First-principles data

According to DFT (PBEsol), MnFePt$_6$Ni (space group Fmm2) has a net magnetic moment μ of 0.98 μB per atom.

According to DFT (PBEsol), HfNi$_4$Li (space group F$\bar{4}$3m) has a bulk modulus of 170 GPa.

At the SevenNet-0 (machine-learned potential) level, SrCa$_2$Ga$_4$ (space group Immm) shows a formation energy of -0.49 eV per atom.

At the DFT (PBEsol) level, chalcopyrite AgGaSe2 (space group I-42d) (remark: doubtful: the gap is so narrow that the bands may be inverted) shows an orientationally averaged effective hole mass (harmonic average) of 0.085 m_e.

At the TM level, V2InO6 (space group C2/m) (+2.25% biaxial strain in the (001) plane) shows a density of states within about 0.2 eV of the Fermi energy of 0.294 states/eV per atom, a spin polarization P close to the Fermi level of 99.97 % and a largest local magnetic moment (spin contribution) of 0.520 Bohr magnetons.

According to PET-OMAD-S (machine-learned potential), Y$_3$NbO$_7$ (space group Cmcm) ((001) in-plane biaxial strain of +2.4%, no out-of-plane cell relaxation) has a strain energy of 14.47 meV atom⁻¹ and an average in-plane stress (σ$_{xx}$ + σ$_{yy}$)/2 (tensile > 0) of 7.065 GPa.

According to DFT-LDA, ordered Mg$_{0.8}$Zn$_{0.2}$Se (space group R$\bar{3}$m) has a m$_e$* of 0.26 m_e.

When BaLuCuFeO5 (P4mm) is measured, the volume is 12.58 Å³/atom (diffraction). According to DFT (r2SCAN), BaLuCuFeO$_5$ (space group P4mm) (remark: not the ground state) has a cell volume per atom of 12.7 A^3/atom.

When RuMo3 (phase not stated) is measured, the band gap is 0 eV (a metal, no gap). At the vdW-DF-cx level, RuMo3 (space group P21/m) shows a computed energy band gap of 0.00 eV.

According to DFT (r2SCAN), Sc2ZrO (space group P63/mmc) has a density of states within about 0.2 eV of the Fermi energy of 0.797 states/eV per atom.

Measurements on BiVO4 (C2/c) find a bulk modulus of 150 GPa. At the DFT (PBEsol) level, tetragonal zircon BiVO$_4$ (space group I4$_1$/amd) shows a bulk modulus of 122 GPa.

According to DFT (r2SCAN), Ca$_4$Ni$_4$Ga (space group C2/m) has a computed energy band gap of 0.00 eV.

According to PET-OMat-S (machine-learned potential), Ti$_2$IrPtCu$_2$Al$_2$ (space group P$\bar{4}$m2) (remark: without LO-TO splitting) has a maximum zone-center phonon frequency (no LO-TO splitting) of 329 cm^-1.

At the DFT (PBEsol) level, Nb$_2$TiMo (space group P4/mmm) (under uniaxial strain of +0.5% in the [001] direction) shows a density of states within about 0.2 eV of the Fermi energy of 1.341 states/eV per atom, an average electron speed at the Fermi level of 3.983 10⁵ m/s, a strain energy of 0.035 meV atom⁻¹ and a uniaxial stress σ (positive in tension) of 0.816 GPa.

At the WC level, NbSn$_3$S$_5$Se$_3$ (space group Cm) (at p = 2 GPa) shows a density of states within about 0.4 eV of the Fermi energy of 0.310 states/eV per atom.

Measurements on unstrained MgF2 (P42/mnm) find a density of 3.18 g/cm³ (Irtran 1). Measurements on unstrained MgF2 (rutile, tetragonal, P42/mnm) find a = 4.623, c = 3.052 Å (300 K, synchrotron powder XRD). At the DFT (r2SCAN) level, sellaite (MgF$_2$) (under biaxial strain of +3% in the (110) plane) shows a lattice constant a of 4.667 Å, a c-axis length of 3.138 Å, a ρ$_{calc}$ of 3.030 g/cm^3, a mean nearest-neighbour distance of 2.003 Å, a minimum first-shell distance around F of 1.969 Å and a longest F–neighbour distance in the first coordination sphere of 2.049 Å.

According to DFT (r2SCAN), V$_5$B$_6$ (space group Cmmm) (under biaxial strain of -1.2% in the (001) plane) has a longest V–neighbour distance in the first coordination sphere of 2.348 Å and a perpendicular strain ε$_⊥$ along the (001) normal of 0.665 %.

At the BEEF-vdW level, As$_2$STe$_2$ (space group P2/m) (remark: doubtful) shows an orientationally averaged effective hole mass (harmonic average) of 0.434 m_e.

According to hybrid DFT (HSE06), Li$_3$ClI$_2$ (space group Imm2) has a formation energy of -1.58 eV per atom.

According to SevenNet-l3i5 (machine-learned potential), Ca$_2$Cu$_3$Ga (space group R$\bar{3}$m) has a cell volume per atom of 18.2 A^3/atom.

According to GW (G₀W₀@HSE06), Hf2SnSSe5 (space group P3m1) has a computed energy band gap of 1.34 eV.

According to MACE-MPA-0 (machine-learned potential), Ni$_2$Cu$_7$Sn$_3$ (space group P3m1) has a cell volume per atom of 14.0 A^3/atom.

According to PET-OMat-S (machine-learned potential), URuGa$_5$ (space group P4/mmm) (under uniaxial strain of +0.8% in the [001] direction) has a cell volume per atom of 18.3 A^3/atom.

According to HISS, ordered PbSnSe$_{0.5}$S$_{1.5}$ (space group Cmmm) (under uniaxial strain of +1% in the [001] direction) has a computed energy band gap of 0.00 eV.